[PW91] MgCd2Zn3O6 in R3 (remark: doubtful: it includes the strain energy of another functional's geometry): formation energy = -1.53 eV/atom
[GGA-PBE] ScHf3 in P63/mmc: formation energy = -0.01 eV/atom
[MACE-MPA-0 (machine-learned potential)] TiNb2MnP2 in Pmn21: formation energy = -0.90 eV/atom
[GGA-PBEsol] HfZr2CN2 in Imm2: formation energy = -1.68 eV/atom
[PET-OMat-S+D3(BJ) (machine-learned potential)] Sc6Ga2AlInN10 in Amm2: formation energy = -1.36 eV/atom
[r²SCAN] Ta2VMoO6 in R3: formation energy = -2.38 eV/atom
[MACE-MPA-0 (machine-learned potential)] VWN2 in Imm2: formation energy = -0.62 eV/atom
[GGA-PBEsol] Al5PAs4 in Imm2: formation energy = -0.46 eV/atom
[GGA-PBE] PdPt3Ge2Si2 in Cc: formation energy = -0.56 eV/atom
[revPBE] C54 TiSi2 in Fddd (remark: doubtful: it includes the strain energy of another functional's geometry): formation energy = -0.51 eV/atom; vs measured: formation enthalpy = -170.9 kJ/mol (powder, high-temperature calorimetry)
[GGA-PBE] Hf2Ta2NbCN4 in Cm: formation energy = -1.33 eV/atom
[GGA-PBEsol] Al4As3P in P-43m: formation energy = -0.47 eV/atom
[PBE+D3(BJ)] Bi2In2As3Br3 in Cm: formation energy = -0.38 eV/atom
[GGA-PBEsol] HfZrCl8 in P2 (remark: doubtful: it includes the strain energy of another functional's geometry): formation energy = -1.93 eV/atom
[PET-OMat-S+D3(BJ) (machine-learned potential)] AlGa3Sb2Bi2 in C2: formation energy = 0.03 eV/atom
[PET-MAD-S 1.6 (machine-learned potential)] alpha-AgF2 in Pbca (remark: doubtful: it includes the strain energy of another functional's geometry): formation energy = -1.31 eV/atom; vs measured: formation enthalpy = -354 kJ/mol (298.15 K)
[GGA-PBE] Hf2N2S in P63/mmc: formation energy = -1.78 eV/atom
[optB88-vdW] Bi2TeSSe in Pm: formation energy = -0.40 eV/atom
[GGA-PBE] Hg3Zn2SeTe4 in Cm: formation energy = -0.29 eV/atom
[rSCAN] Ga8P7Sb in Cm (remark: doubtful: it includes the strain energy of another functional's geometry): formation energy = -0.44 eV/atom
[PET-MAD-S 1.6 (machine-learned potential)] Ti4C2Te3Se in Amm2 (remark: doubtful: it includes the strain energy of another functional's geometry): formation energy = -0.68 eV/atom
[GGA-PBE] In6As4SbP in Cm: formation energy = -0.21 eV/atom
[LDA] MoSe2 in P21/m, 2D sheet, 1 layer (remark: doubtful: it includes the strain energy of another functional's geometry): formation energy = -0.56 eV/atom
[r²SCAN] ScNi6C2Te2 in Pm (remark: doubtful: it includes the strain energy of another functional's geometry): formation energy = -0.05 eV/atom